[DFT-PBEsol] hexagonal PdTe, 3 GPa: resistivity at 300 K = 20.5 μΩ cm [experiment: PdTe (NiAs-type hexagonal, P63/mmc) at ambient pressure: resistivity = 61.7 μΩ cm (single crystal, 300 K, four-probe resistivity)]
[DFT-PBEsol] AlInNSb (#160), at the lattice parameters of InGaNSb (remark: doubtful): resistivity at 300 K = 41.4 μΩ cm
[DFT-PBEsol] L12 ScGa3 (Pm-3m), -2.25% biaxial strain in the (111) plane, other dimensions held: resistivity at 300 K = 10.4 μΩ cm
[DFT-r2SCAN] rock-salt ScSb (Fm-3m), at 3 GPa: resistivity at 300 K = 14.3 μΩ cm
[DFT-PBEsol] MgLi (#123), m/n superlattice, m = 1, n = 1: resistivity at 300 K = 6.7 μΩ cm
[DFT-PBEsol] B2 LaMg (#221): resistivity at 300 K = 41.0 μΩ cm
[DFT-r2SCAN] Ni₂Lu Laves phase: resistivity at 300 K = 21.9 μΩ cm
[DFT-PBEsol] NaTl-type ZnLi, +3.6% shear deformation between [001] and [110]: resistivity at 300 K = 7.5 μΩ cm
[DFT-r2SCAN] AuIn2 (Fm-3m), -1% uniaxial strain along [001]: resistivity at 300 K = 7.9 μΩ cm [experiment: unstrained AuIn2 (Fm-3m): resistivity = 8 μΩ cm (295 K, quoted from Jan et al.)]
[DFT-r2SCAN] TaP (P-6m2), on the lattice of MoP: resistivity at 300 K = 14.4 μΩ cm [experiment: unstrained TaP (I41md): resistivity = 77.98 μΩ cm (single crystal, in the basal plane, 300 K, dc transport in a PPMS)]
[DFT-PBEsol] InP₃ (#166) (remark: doubtful): resistivity at 300 K = 66.4 μΩ cm
[DFT-r2SCAN] hexagonal NiSb, 20 GPa: resistivity at 300 K = 5.5 μΩ cm